First-principles data

[SCAN] ordered CuGa₀.₅Al₀.₅TeSe (C2): calculated band gap = 0.7 eV
[DFT (LDA)] molybdenum ditelluride (P6̄m2): calculated band gap = 0.8 eV [measured: MoTe2 (phase not stated): band gap = 1.0 eV (layer-type structure)]
[HISS] LiCuAg3Zn4 (Imm2), +1% biaxial strain in the (010) plane: calculated band gap = 0.0 eV
[SCAN] FeSi2 (Fm-3m): calculated band gap = 0.0 eV [measured: FeSi2 (β, Cmce): band gap = 0.85 eV (direct, approximate)]
[PBEsol+SOC] Ca₂PH (P4/nmm): calculated band gap = 0.8 eV
[HSE06+D3] krypton (Fm3̄m), under 1.5 GPa pressure: calculated band gap = 8.8 eV [measured: Kr (solid) at ambient pressure: band gap = 11.6 eV (between occupied and unoccupied single-particle bands)]
[HSEsol] Mn3Co2PtNi2 (Fmm2), -2.4% biaxial strain in the (001) plane: calculated band gap = 0.0 eV
[DFT-r2SCAN] CsCl-type InLa (Pm3̄m): calculated band gap = 0.0 eV
[LC-ωPBE] C11H24Cl6Ga2Te2 (P-1): calculated band gap = 10.3 eV
[DFT-HSE06] BaCo₂Si (P6₃/mmc), (0001)-plane biaxial strain: -3.6%: calculated band gap = 0.0 eV
[PBEsol+SOC] MnCo2Ge (Fm-3m), +3% biaxial strain in the (001) plane, other dimensions held: calculated band gap = 0.0 eV [measured: unstrained MnCo2Ge (L21 Heusler, Fm-3m): band gap = 0 eV (metallic, no gap)]
[evGW0@PBEsol] CoAsO₄ (Pnc2): calculated band gap = 2.0 eV
[DD-r2SCANH] MgS (P63mc), started as P63mc: calculated band gap = 5.7 eV
[DFT-HSE06] LaYZn₂Ga₂ (P3̄m1): calculated band gap = 0.0 eV
[HSE06@PBE] KLiSn4Cl10 (I422): calculated band gap = 3.7 eV
[DFT-HSE06] Nb2TaSiGe5 (C2), +2.4% biaxial strain in the (001) plane, other dimensions held: calculated band gap = 0.0 eV
[DFT-HSE06] NpPSe (P4/nmm): calculated band gap = 0.0 eV
[DFT (LDA)] Sc5AsTe4 (Immm): calculated band gap = 0.0 eV
[r2SCAN+D3(BJ)] D03 Cu₃Sn, under 16 GPa pressure: calculated band gap = 0.0 eV [measured: Cu3Sn (phase not stated) at ambient pressure: band gap = 0 eV (a metal, no gap)]
[HSE06+D3] HgB₂C₈N₈ (P3̄m1), under 0.5 GPa pressure: calculated band gap = 6.4 eV
[DFT-HSE06] Pt₆Zn₃Al₂Ga (Cmmm): calculated band gap = 0.0 eV
[optPBE-vdW] Y3CoZn2 (P4/mmm), at 3 GPa: calculated band gap = 0.0 eV
[DFT (LDA)] Fe₄Ge (I4/m), all spins aligned parallel: calculated band gap = 0.0 eV
[WC] ordered Cd₀.₅Zn₀.₅S (P4̄m2), (110)-plane biaxial strain: -0.8%: calculated band gap = 1.3 eV
[r2SCAN+D3(BJ)] C₁₄H₈Se₂ (P2₁/c), (100) in-plane biaxial strain of +2%, no out-of-plane cell relaxation: calculated band gap = 2.6 eV
[DD-r2SCANH] C₄H₉NO₄Se (Pc): calculated band gap = 7.3 eV
[DFT-HSE06] epsilon-tantalum nitride (P6̄2m), shear strain of +3.6% between the [11̄00] and [112̄0] directions: calculated band gap = 0.0 eV [measured: unstrained TaN (ε, hexagonal, P-62m): band gap = 0 eV (a metal, no gap)]
[DFT-HSE06] γ-magnesium hydride (Pbcn), ε_[010] = +1.6%, uniaxial: calculated band gap = 4.8 eV
[TASK] W3AgO8 (C2/m): calculated band gap = 0.0 eV
[HISS] C10H24N2NiO6 (C2), at 2 GPa: calculated band gap = 6.6 eV
[DFT-PBEsol] CdLa₂MnO₆ (R3), ordered R3 structure with 71% unlike-atom pairs: calculated band gap = 1.7 eV
[HSE12s] Ge2SeTe, sheet, +3% uniaxial strain along a shortest lattice vector: calculated band gap = 0.8 eV